Calculated properties

Task: estimate the GGA-PBEsol result for MnCo5Ga6 (space group Immm).
Answer: magnetization M 0.07 μB per atom

Task: estimate the MGGAC result for Ba2LaRuO6 (space group R-3) (+3% uniaxial strain along [0001], other dimensions held).
Answer: magnetization M 0.30 μB per atom

Task: estimate the HISS result for TaVPt2Se8 (space group P-1).
Answer: magnetization M 0.17 μB per atom

Q: What does GGA-PBEsol give for Fe3S4 (space group C2/m) (on the lattice of Fe3Se4)?
A: The magnetization M is 0.57 μB per atom.
Experiment gives unstrained Fe3S4 (Fd-3m) a saturation moment per atom of 0.5343 μB (powder, 5 K, magnetometry).

Q: What does PBEsol+SOC give for YTiBr6 (space group Fm-3m)?
A: The magnetization M is 0.13 μB per atom.

Q: What does HSE12s give for FePt2 (space group I4_1/amd) (spins alternating (110) planes)?
A: The magnetization M is 0.00 μB per atom.

Task: estimate the r²SCAN result for FeNi2 (space group P-3m1).
Answer: magnetization M 1.39 μB per atom
In the lab, FeNi2 (alloy, Fm-3m) shows a saturation moment per atom of 1.444 μB (2 K, SQUID).

Task: estimate the AM05 result for Li4MnTe4 (space group I-42m).
Answer: magnetization M 0.33 μB per atom

Task: estimate the HSE result for CrRh2Te4 (space group C2/m) (-3% biaxial strain in the (100) plane).
Answer: magnetization M 0.57 μB per atom

Task: estimate the r²SCAN result for Cr3Si (space group Fm-3m) (remark: doubtful).
Answer: magnetization M 0.50 μB per atom

Q: What does GGA-PBEsol give for Zr4VC4 (space group I4/m)?
A: The magnetization M is 0.08 μB per atom.

Task: estimate the BEEF-vdW result for MgCuZn2O4 (space group I-42m) (at 6 GPa).
Answer: magnetization M 0.12 μB per atom

Q: What does WC give for FeNi9Cu2 (space group P4/mmm)?
A: The magnetization M is 0.61 μB per atom.

Task: estimate the AM05 result for VRuCoAl (space group P4mm).
Answer: magnetization M 0.23 μB per atom

Task: estimate the M06-SX result for CrInTe4 (space group P2/m) (-4.5% uniaxial strain along [010]).
Answer: magnetization M 0.00 μB per atom

Q: What does r²SCAN give for SrMoFeP2 (space group I-4m2) (spins parallel)?
A: The magnetization M is 0.50 μB per atom.

Q: What does LDA give for Au2Mn (space group I4/mmm)?
A: The magnetization M is 1.28 μB per atom.
When Au2Mn (I4/mmm) is measured, the saturation moment per atom is 1.16 μB (in a saturating field, field-induced ferromagnetic state, above 20 kOe).

Q: What does GGA-PBEsol give for hexagonal Gd2O3 (space group P-3m1) (-1.6% biaxial strain in the (11-20) plane)?
A: The magnetization M is 2.80 μB per atom.

Q: What does WC give for Co5Cu3 (space group R-3m)?
A: The magnetization M is 0.99 μB per atom.

Q: What does rVV10 give for TaMnNi6 (space group P4/mmm)?
A: The magnetization M is 0.54 μB per atom.

Q: What does r²SCAN give for MnRuSi2 (space group P2_1)?
A: The magnetization M is 0.75 μB per atom.

Q: What does r²SCAN give for perovskite SrFeO3 (+2% biaxial strain in the (001) plane, other dimensions held)?
A: The magnetization M is 0.80 μB per atom.
As measured, unstrained SrFeO3 (Pm-3m) has a saturation moment per atom of 0.7 μB (in a saturating field, 4 K, pulsed-field magnetization along [111]).

Q: What does LDA give for C14H22CuN4 (space group P-1)?
A: The magnetization M is 0.02 μB per atom.

Q: What does r²SCAN give for Hf2Ti2Cr3N7 (space group R3m) (at 12 GPa)?
A: The magnetization M is 0.43 μB per atom.

Q: What does GGA-PBEsol give for Pd2Co13 (space group P-1)?
A: The magnetization M is 1.48 μB per atom.

Task: estimate the WC result for MgSc2Co (space group P4/mmm).
Answer: magnetization M 0.12 μB per atom

Q: What does rVV10+U give for LaMnSbO6 (space group P312) (+1% biaxial strain in the (0001) plane)?
A: The magnetization M is 0.33 μB per atom.

Task: estimate the r²SCAN+rVV10 result for FeCN2 (space group P6_3/mmc) (remark: not the ground state).
Answer: magnetization M 1.00 μB per atom

Q: What does GGA-PBEsol give for Fe3SnGe (space group R-3m) (spins 120° order)?
A: The magnetization M is 0.00 μB per atom.

Task: estimate the r²SCAN result for UIrPb2 (space group Immm) (remark: doubtful: it relaxed to a cell whose proportions differ from the given one's by over 8%).
Answer: magnetization M 0.70 μB per atom

Task: estimate the GGA-PBEsol result for UAgP2 (space group I4/mmm).
Answer: magnetization M 0.38 μB per atom

Q: What does r²SCAN give for rutile VO2 (space group P42/mnm) (+0.75% uniaxial strain along [110])?
A: The magnetization M is 0.33 μB per atom.